Ga2S3 in Cm, +1.6% uniaxial strain along [001] / DFT (r2SCAN) / lattice constant b: 3.673 Å / c lattice constant: 9.119 Å / mass per unit volume: 3.227 g cm⁻³ / average nearest-neighbor distance ⟨dNN⟩: 2.241 Å / distance from gallium to the closest atom in its first coordination shell: 2.186 Å / maximum first-shell Ga–neighbour separation r_max: 2.378 Å; vs measured: unstrained Ga2S3 (Cc): density = 3.6 g/cm³
C2H4N4 in P2_1/c, No. 14, pressurized to 1.5 GPa / r2SCAN+D3(BJ) / lattice constant b: 11.81 Å / c lattice constant: 9.157 Å / mass per unit volume: 1.480 g cm⁻³ / average nearest-neighbor distance ⟨dNN⟩: 1.111 Å / distance from hydrogen to the closest atom in its first coordination shell: 1.026 Å / maximum first-shell H–neighbour separation r_max: 1.040 Å; vs measured: C2H4N4 (P21/c): a = 3.787, b = 12.409, c = 9.118 Å (single crystal, 200 K, single-crystal X-ray diffraction, on the paper's own axes)